{"compound": "cubic BAs", "space_group": "F-43m", "system": "+3.6% uniaxial strain along [111], other dimensions held", "method": "PBE+D3", "lowest optical phonon at the zone centre (negative if imaginary) [cm⁻¹]": 644.8}
{"compound": "trigonal intermetallic TiAg", "space_group": "#164", "method": "r2SCAN", "calculated band gap [eV]": 0.0}
{"compound": "CaZn2As2", "space_group": "P-3m1", "method": "PET-OMAD-S (machine-learned potential)", "shear modulus (Hill average) [GPa]": 35.38, "Young's modulus (Hill average) [GPa]": 89.27, "elastic constant C11 [GPa]": 128.9, "elastic constant C12 [GPa]": 37.97, "elastic constant C13 [GPa]": 33.17, "elastic constant C33 [GPa]": 100.1}
{"compound": "trigonal ordered ZnS0.5Te0.5", "space_group": "#156", "system": "biaxially strained by -2% in the (0001) plane", "method": "HSE06@PBE", "calculated smallest direct gap [eV]": 1.021}
{"compound": "MgNiAs", "space_group": "F-43m", "method": "PBEsol", "density [g/cm³]": 5.601, "mean distance to the nearest neighbour [Å]": 2.477, "lattice constant a [Å]": 5.721, "mean distance from the As site to its 4 nearest neighbours [Å]": 2.477}
{"compound": "tetragonal Sr2ZnN2 (strontium zinc nitride)", "space_group": "#139", "system": "constrained to the Ca2ZnN2 lattice", "method": "PBE+D3(BJ)", "hole mass (harmonic mean over directions) [m_e]": 0.589}
{"compound": "VTaO4", "space_group": "I-4m2", "method": "MACE-MPA-0 (machine-learned potential)", "elastic constant C44 [GPa]": 32.04, "Poisson's ratio (Hill average)": 0.351, "longitudinal speed of sound in a polycrystal [km/s]": 5.693, "transverse speed of sound in a polycrystal [km/s]": 2.727, "elastic Debye temperature [K]": 389.4}
{"compound": "hexagonal KCuP (potassium copper phosphide)", "space_group": "#194", "method": "r2SCAN", "energy of formation [eV/atom]": -0.3}
{"compound": "ZnO (zinc oxide)", "system": "biaxially strained by +0.5% in the (0001) plane", "method": "HSE06@PBE", "calculated smallest direct gap [eV]": 2.580, "lab value": "unstrained ZnO (P63mc): band gap 3.35 eV (300 K)"}
{"compound": "rock-salt BaTe", "space_group": "Fm-3m", "method": "PBEsol", "mean lattice thermal conductivity at 300 K [W/(m K)]": 7.856, "mean lattice thermal conductivity at 300 K with a single isotope of each element [W/(m K)]": 8.070}
{"compound": "trigonal ordered ZnS0.5Se0.5", "space_group": "#156", "system": "(0001) biaxial strain, ε∥ = +1.6%, ε⊥ = 0", "method": "Stillinger-Weber (force field)", "lowest optical phonon at the zone centre (negative if imaginary) [cm⁻¹]": 97.67}
{"compound": "cubic intermetallic PtCu2", "space_group": "#227", "method": "PET-OMAD-S (machine-learned potential)", "remark": "without LO-TO splitting", "top optical phonon [cm-1]": 394}
{"compound": "trigonal CaCd2Sb2 (calcium cadmium antimonide)", "space_group": "#164", "method": "PET-OMAD-S (machine-learned potential)", "shear modulus (Hill average) [GPa]": 18.34, "Young's modulus (Hill average) [GPa]": 48.26, "elastic constant C11 [GPa]": 82.21, "elastic constant C12 [GPa]": 35.00, "elastic constant C13 [GPa]": 24.12, "elastic constant C33 [GPa]": 66.60}
{"compound": "tetragonal TaTiC2 (tantalum titanium carbide)", "space_group": "#115", "method": "r2SCAN", "density of states within about 0.2 eV of the Fermi level [states/eV per atom]": 0.329, "mean Fermi velocity [10⁵ m/s]": 5.823}
{"compound": "tetragonal In2AlN3 (indium aluminum nitride)", "space_group": "#119", "method": "r2SCAN", "hole mass (harmonic mean over directions) [m_e]": 0.272}
{"compound": "Ag (silver)", "system": "(001) biaxial strain, ε∥ = -3%, ε⊥ = 0", "method": "PBEsol", "density of states within about 0.2 eV of the Fermi level [states/eV per atom]": 0.252, "mean Fermi velocity [10⁵ m/s]": 14.46, "Drude plasma energy (mean over directions) [eV]": 9.450, "Drude plasma energy (in the basal plane) [eV]": 9.449, "Drude plasma energy (along c) [eV]": 9.453, "resistivity times mean free path, ρλ (mean over directions) [10⁻¹⁶ Ω m²]": 8.064, "lab value": "unstrained Ag (Fm-3m): plasma energy 9.12 eV (Drude model), plasma energy 8.88 eV (Drude fit to reflectance), plasma energy 9 eV (approximate, Drude plasma energy)"}
{"compound": "trigonal AuGaPAs", "space_group": "#156", "method": "PW91", "volume [Å³/atom]": 23}
{"compound": "cubic ordered Al0.25In0.75P", "space_group": "#215", "method": "PBEsol", "longitudinal speed of sound in a polycrystal [km/s]": 5.264, "transverse speed of sound in a polycrystal [km/s]": 2.867, "elastic Debye temperature [K]": 330.0}
{"compound": "L10 PdZn", "method": "rVV10", "resistivity times mean free path, ρλ (in the basal plane) [10⁻¹⁶ Ω m²]": 15.58, "resistivity times mean free path, ρλ (along c) [10⁻¹⁶ Ω m²]": 7.673}
{"compound": "cubic TiCl2 (titanium dichloride)", "space_group": "#225", "method": "HSE06", "calculated band gap [eV]": 3.2}
{"compound": "wurtzite ZnS", "space_group": "P63mc", "method": "PBEsol on HSE06 bands with spin–orbit coupling", "hole mobility at 300 K (in the basal plane) [cm²/(V s)]": 45.74, "hole mobility at 300 K (along c) [cm²/(V s)]": 30.72, "hole mobility at 300 K (in the strained plane, on average) [cm²/(V s)]": 38.23, "hole mobility at 300 K (normal to the strained plane) [cm²/(V s)]": 45.74, "lab value": "ZnS (phase not stated): hole mobility 10 cm²/(V s) (single crystal, 300 K), hole mobility 10 cm²/(V s) (300 K, high-purity); ZnS (β, zincblende, F-43m): hole mobility 10 cm²/(V s)"}
{"compound": "half-Heusler ScAuSn", "space_group": "F-43m", "method": "r2SCAN", "volume [Å³/atom]": 23, "lab value": "volume 22.04 Å³/atom (diffraction)"}
{"compound": "hexagonal intermetallic IrCu", "space_group": "#187", "method": "LDA", "density of states within about 0.2 eV of the Fermi level [states/eV per atom]": 1.188, "mean Fermi velocity [10⁵ m/s]": 3.023, "Drude plasma energy (mean over directions) [eV]": 6.062, "Drude plasma energy (in the basal plane) [eV]": 6.742, "Drude plasma energy (along c) [eV]": 4.398, "resistivity times mean free path, ρλ (mean over directions) [10⁻¹⁶ Ω m²]": 6.362}
{"compound": "tetragonal HfZr2N3 (hafnium zirconium nitride)", "space_group": "#139", "method": "LDA", "energy of formation [eV/atom]": -2.2}
{"compound": "cubic intermetallic BeAu", "space_group": "#221", "method": "PBEsol", "elastic constant C44 [GPa]": 66.98, "Poisson's ratio (Hill average)": 0.355, "longitudinal speed of sound in a polycrystal [km/s]": 4.191, "transverse speed of sound in a polycrystal [km/s]": 1.986, "elastic Debye temperature [K]": 286.3, "lab value": "BeAu (B20 (FeSi type), P213): Debye temperature 295 K (calorimetric, low-temperature heat capacity)"}
{"compound": "ZnSe (zinc selenide)", "system": "biaxially strained by +1.5% in the (001) plane", "method": "PBE", "mean electron mass [m_e]": 0.09, "lab value": "unstrained ZnSe (zincblende, F-43m): electron mass 0.14 m_e"}
{"compound": "cubic intermetallic MgPdBi", "space_group": "#216", "method": "LDA", "lowest optical phonon at the zone centre (negative if imaginary) [cm⁻¹]": 138.9}
{"compound": "tetragonal intermetallic W2RuCu", "space_group": "#139", "method": "PBEsol", "density [g/cm³]": 15.73, "mean distance to the nearest neighbour [Å]": 2.679, "lattice constant a [Å]": 3.788, "lattice constant c [Å]": 7.831, "mean distance from the W site to its 12 nearest neighbours [Å]": 2.709}
{"compound": "BN", "space_group": "F-43m", "system": "+0.5% biaxial strain in the (111) plane", "method": "r2SCAN", "volume [Å³/atom]": 6, "lab value": "unstrained BN (F-43m): volume 5.91 Å³/atom (diffraction)"}
{"compound": "trigonal CaMg2Sb2 (calcium magnesium antimonide)", "space_group": "#164", "system": "biaxially strained by -0.5% in the (0001) plane", "method": "HSE06", "calculated band gap [eV]": 1.4}
{"compound": "zinc-blende CdS", "space_group": "F-43m", "method": "PBEsol", "calculated band gap [eV]": 1.0, "lab value": "band gap 2.5 eV (cubic, 298 K)"}
{"compound": "rhombohedral AlBNSb", "space_group": "#160", "method": "LDA", "lowest optical phonon at the zone centre (negative if imaginary) [cm⁻¹]": 77.21}